Simulation summary

molybdenum in Ibam / DFT-HSE06 / volume: 16 Å³ per atom; vs measured: Mo (Im-3m): volume = 15.57 Å³/atom (diffraction)
PdPt in P-6m2 / DFT-PBEsol / volume: 15 Å³ per atom